Simulation summary

Formula; Symmetry; Case; Method; Average volume per atom [A^3/atom]; experiment
orthorhombic CsO; Immm, No. 71; ε_biax = +1.2% in the (001) plane; BLYP+D3; 28.8; unstrained CsO (Immm): volume = 26.11 Å³/atom (diffraction)
L12 ScPt₃; -; under uniaxial strain of +1.5% in the [001] direction; PET-MAD-S 1.6 (machine-learned potential); 15.9; unstrained ScPt3 (Pm-3m): volume = 15.45 Å³/atom (diffraction)
V; Im-3m; +1% uniaxial strain along [001]; r²SCAN; 13.3; unstrained V (Im-3m): volume = 13.85 Å³/atom (diffraction)
tetragonal TiRhIrAl; P4mm, No. 99; -; MACE-MPA-0 (machine-learned potential); 14.3; -
hcp Y; -; at 2 GPa; PBE; 31.3; Y (P63/mmc) at ambient pressure: volume = 33.79 Å³/atom (diffraction)
cubic Ga₃BP₄; P4̄3m, No. 215; -; PBE; 18.6; -
tetragonal HfNbGe₂; P4/mmm, No. 123; -; PET-MAD-S 1.6 (machine-learned potential); 18.8; -
rhombohedral TiSiC₂; R3m, No. 160; -; MACE-MPA-0 (machine-learned potential); 11.8; -
cubic ReO₃; Pm3̄m, No. 221; ε_biax = -2% in the (111) plane; PBEsol; 12.9; unstrained ReO3 (Pm-3m): volume = 13.02 Å³/atom (diffraction)
rock-salt KBr; -; -; PBEsol; 34.8; volume = 35.94 Å³/atom (diffraction)
B2 MgAg; -; -; EAM (force field); 19.7; volume = 18.00 Å³/atom (diffraction)
cubic LaIn₃; Pm3̄m, No. 221; -; PBE+D3(BJ); 26.4; -
InP; -; -; PET-MAD-S 1.6 (machine-learned potential); 25.7; volume = 25.41 Å³/atom (diffraction)
zinc-blende BeSe; -; at 10 GPa; MACE-MPA-0+D3(BJ) (machine-learned potential); 15.6; -
antifluorite Rb₂S; -; at 6 GPa; revPBE+D3(BJ); 31.5; Rb2S (Fm-3m) at ambient pressure: volume = 37.31 Å³/atom (diffraction)
AlSb; -; ε_biax = +1.5% in the (110) plane; PBEsol; 29.8; unstrained AlSb (F-43m): volume = 28.86 Å³/atom (diffraction)